Computed values

[r2SCAN meta-GGA] Rb₂RhH₅ (space group #123): formation energy from the elements = -0.31 eV/atom
[GGA-PBEsol] HfTc2Al (space group Fm-3m): density = 10.88 g/cm^3, density of states at the Fermi energy = 1.07 per eV per atom
[r2SCAN+rVV10] Ba2ScHO3 (space group I4mm): density = 5.29 g/cm^3, decomposition energy (negative if stable) = 11 meV/atom, energy of cohesion = 5.65 eV/atom
[linear response in PBEsol] BaCu₂Ga (space group #166): λep = 0.55
[r2SCAN meta-GGA] tritin tetraoxide (Sn₃O₄) (space group #56): total magnetic moment per atom = 0.00 μB per atom
[r2SCAN meta-GGA] BaGa₂PH₂ (space group #8): total magnetic moment per atom = 0.00 μB per atom
[r2SCAN+D4 with independent particles and HSE06's gap] W2O5Cl2 (space group Cmm2): spread of the absorption onset energy E_onset between polarisations = 1.16 eV
[GGA-PBE] Ti₄ReGa₃ (space group #140): density = 7.65 g/cm^3, decomposition energy (negative if stable) = 32 meV/atom, energy of cohesion = 5.02 eV/atom, density of states at the Fermi energy = 0.79 per eV per atom
[r2SCAN meta-GGA] strontium thiocyanate (Sr(SCN)₂) (space group #12): decomposition energy (negative if stable) = 185 meV/atom
[optB86b-vdW] NaSrSCl (space group #123): total magnetic moment per atom = 0.00 μB per atom
[HSE06+D3] silver(I) nitrite (AgNO₂) (space group #44): formation energy from the elements = -0.07 eV/atom [observed: formation enthalpy = -45.08 kJ/mol (298.15 K, evaluated value quoted from National Bureau of Standards Technical Note 270)]
[r2SCAN+rVV10] KNaTeS₂ (space group #36): volume = 26.3 Å^3/atom